Calculated properties

HSE06+D3 run on rhombohedral S [No. 148] finished: lowest Γ-point phonon frequency excluding acoustic modes (imaginary reported as negative) = 65.67 cm⁻¹
HSE run on M'-YTaO4 [P2/c], +1.2% shear strain between [100] and [010] finished: theoretical band gap = 5.8 eV; vs expt.: YTaO4 (P2/c): optical gap 5.1 eV (at an unstated temperature, from absorption and luminescence, on a powder)
EAM (force field) run on Ti4W5 [No. 164], -2% isotropic strain within the (10-10) plane finished: V/N = 16 Å^3/atom
HSEsol run on SnSi8C [No. 160], -2.4% uniaxial strain parallel to [11-20] finished: V/N = 19 Å^3/atom
GGA-PBEsol run on TiO2 [No. 227] finished: elastic-constant Debye temperature T_D = 357.5 K; vs expt.: TiO2 (tetragonal): Debye temperature 760 K (single crystal)
optB88-vdW run on MgLaAgGa2 [No. 119] finished: V/N = 22 Å^3/atom
HSE03 run on AgGaTeS [No. 24] finished: theoretical minimum direct band gap = 1.360 eV
r²SCAN run on Zr2Co2Cu [Immm] (remark: doubtful: the average over energy may be far from the value at the Fermi level itself, and can even change the other way) finished: mean density of states in a window of roughly ±0.2 eV centred on E_F = 0.849 states/eV per atom